We ran r2SCAN on Ni4TiPbO8 in F-43m (remark: not the ground state) and found that its net magnetic moment μ is 0.6 μB per atom.

When Ge2Sn in P3m1 is calculated with PET-OMAD-S (machine-learned potential), the atomic volume is 27 Å3/atom.

We ran rigid-ion Morse (force field) on Li2MgZrO4 in I-4m2 and found that its atomic volume is 10 Å3/atom.

Experimentally, MnPdGe (P-62m) has a volume of 15.17 Å³/atom (diffraction). When MnPdGe in P-62m is calculated with MACE-MPA-0 (machine-learned potential) (remark: doubtful: it relaxed to a cell whose proportions differ from the given one's by over 8%), the atomic volume is 15 Å3/atom.

We ran PBE on manganese selenide in P63/mmc (using the MnTe cell parameters) and found that its average nearest-neighbour interatomic distance is 2.863 Å and its ⟨d⟩ from the Se site to its 6 NNs is 2.864 Å.

When Mo3ZrNb2N6 in P3m1 is calculated with PET-OMat-S (machine-learned potential), the atomic volume is 11 Å3/atom.

We ran vdW-DF-C09 on α-LiSiNO and found that its hole effective mass (harmonic mean over directions) is 1.998 m_e.

When barium zirconium sulfide in P63/mmc is calculated with MACE-MPA-0 (machine-learned potential) (remark: without LO-TO splitting), the maximum zone-center phonon frequency (no LO-TO splitting) is 348 1/cm.

We ran HSEsol on alpha-cristobalite-like carbon dioxide and found that its calculated Eg^dir is 9.090 eV.

When magnesium sulfide in P63mc (-0.5% axial strain in the [1-100] direction) is calculated with HSE06@PBE, the calculated energy band gap is 4.4 eV.

When Sc2InGaO6 in R3 is calculated with r2SCAN, the unit-cell parameter a is 5.287 Å, the c lattice constant is 14.17 Å, the ρ is 5.380 g cm⁻³, the average nearest-neighbour interatomic distance is 2.021 Å, the shortest Ga–X distance (X in the first shell) is 1.960 Å and the maximum first-shell Ga–neighbour separation r_max is 2.088 Å.

We ran r2SCAN on CoPt2Si6 in I4/mmm and found that its DOS near EF (about ±0.2 eV) is 0.144 states/eV per atom.